Simulation summary

orthorhombic CuIn₅Ni₂ (Imm2, orthorhombic) (at 12 GPa) was studied in r2SCAN, where its unit-cell edge length c equals 22.12 Å, its ρ equals 9.114 g/cc, its average nearest-neighbor distance ⟨dNN⟩ equals 2.617 Å, its shortest bond length from In to its first coordination sphere equals 2.563 Å, its longest In–neighbour distance in the first coordination sphere equals 3.095 Å and its relative volume change equals -12.77 %.
RuBi4Br2 (I4/m) (+1% biaxial strain in the (110) plane) was studied in r2SCAN+D3(BJ), where its unit-cell edge length c equals 6.851 Å, its average nearest-neighbor distance ⟨dNN⟩ equals 2.867 Å, its shortest bond length from Ru to its first coordination sphere equals 2.768 Å and its longest Ru–neighbour distance in the first coordination sphere equals 2.920 Å.
tetragonal AgCu (P4/mmm, tetragonal) (+1% [100] uniaxial strain) was studied in r2SCAN, where its unit-cell edge length c equals 3.620 Å, its ρ equals 9.845 g/cc, its average nearest-neighbor distance ⟨dNN⟩ equals 2.696 Å, its shortest bond length from Cu to its first coordination sphere equals 2.696 Å, its longest Cu–neighbour distance in the first coordination sphere equals 2.838 Å and its average transverse strain equals -0.400 %. In experiments on unstrained AgCu (amorphous), the density is 9.75 g/cm³ (metallic glass).
Within HSE06, tetragonal AgLaO₈W₂ (I-4, tetragonal) (+0.5% [110] uniaxial strain) is found to have a unit-cell edge length c of 11.63 Å, a ρ of 7.193 g/cc, an average nearest-neighbor distance ⟨dNN⟩ of 1.910 Å, a shortest bond length from Ag to its first coordination sphere of 2.565 Å, a longest Ag–neighbour distance in the first coordination sphere of 2.663 Å and an average transverse strain of -0.167 %.
tetragonal BaCrO₄ (I4₁/a, tetragonal) (-1.5% [100] uniaxial strain) was studied in r2SCAN, where its unit-cell edge length c equals 13.26 Å, its ρ equals 4.470 g/cc, its average nearest-neighbor distance ⟨dNN⟩ equals 1.839 Å, its shortest bond length from Cr to its first coordination sphere equals 1.655 Å, its longest Cr–neighbour distance in the first coordination sphere equals 1.658 Å and its average transverse strain equals 0.655 %. Experiment gives unstrained BaCrO4 (orthorhombic, barite type, Pnma) a density of 4.498 g/cm³.
Within r2SCAN, hexagonal Co₆Ge₆Hf (P6/mmm, hexagonal) (-0.8% biaxial strain parallel to (10-10)) is found to have a unit-cell edge length c of 7.618 Å, a ρ of 9.739 g/cc, an average nearest-neighbor distance ⟨dNN⟩ of 2.411 Å, a shortest bond length from Co to its first coordination sphere of 2.386 Å, a longest Co–neighbour distance in the first coordination sphere of 2.601 Å and an out-of-plane strain normal to (10-10) of 0.534 %.
Within r2SCAN, tetragonal Mo₈Ta (I4/mmm, tetragonal) (+0.5% biaxial strain parallel to (100)) is found to have a unit-cell edge length c of 3.187 Å, a ρ of 10.92 g/cc, an average nearest-neighbor distance ⟨dNN⟩ of 2.727 Å, a shortest bond length from Ta to its first coordination sphere of 2.777 Å, a longest Ta–neighbour distance in the first coordination sphere of 2.777 Å and an out-of-plane strain normal to (100) of -0.338 %.
Within HSE06, chalcopyrite AgAlTe₂ (+1.5% biaxial strain parallel to (100)) is found to have a unit-cell edge length c of 12.28 Å, a ρ of 5.200 g/cc, an average nearest-neighbor distance ⟨dNN⟩ of 2.684 Å, a shortest bond length from Al to its first coordination sphere of 2.638 Å, a longest Al–neighbour distance in the first coordination sphere of 2.642 Å and an out-of-plane strain normal to (100) of -1.815 %. Measurements on unstrained AgAlTe2 (I-42d) find c = 11.85 Å.
NiPd5Si3 (I-4m2) (-1.5% uniaxial strain along [100]) was studied in r2SCAN, where its unit-cell edge length c equals 17.00 Å, its ρ equals 8.417 g/cc, its average nearest-neighbor distance ⟨dNN⟩ equals 2.413 Å, its shortest bond length from Si to its first coordination sphere equals 2.378 Å, its longest Si–neighbour distance in the first coordination sphere equals 2.493 Å and its average transverse strain equals 0.737 %.
hexagonal Cl₂CsHgNO₃ (P6₃/mmc, hexagonal) (+0.5% biaxial strain parallel to (10-10)) was studied in r2SCAN, where its unit-cell edge length c equals 11.47 Å, its ρ equals 4.419 g/cc, its average nearest-neighbor distance ⟨dNN⟩ equals 1.933 Å, its shortest bond length from Cl to its first coordination sphere equals 2.315 Å, its longest Cl–neighbour distance in the first coordination sphere equals 2.315 Å and its out-of-plane strain normal to (10-10) equals -0.380 %.
tetragonal MnPd₉Ta₂ (I4/mmm, tetragonal) (-2.4% [100] uniaxial strain) was studied in r2SCAN (remark: not the ground state), where its unit-cell edge length c equals 23.84 Å, its ρ equals 12.73 g/cc, its average nearest-neighbor distance ⟨dNN⟩ equals 2.704 Å, its shortest bond length from Pd to its first coordination sphere equals 2.696 Å, its longest Pd–neighbour distance in the first coordination sphere equals 2.829 Å and its average transverse strain equals 0.725 %.
Within r2SCAN, tetragonal GaIn₂Zr₃ (P4/mmm, tetragonal) (-0.75% [100] uniaxial strain) is found to have a unit-cell edge length c of 12.92 Å, a ρ of 7.633 g/cc, an average nearest-neighbor distance ⟨dNN⟩ of 3.010 Å, a shortest bond length from Ga to its first coordination sphere of 2.926 Å, a longest Ga–neighbour distance in the first coordination sphere of 3.120 Å and an average transverse strain of 0.197 %.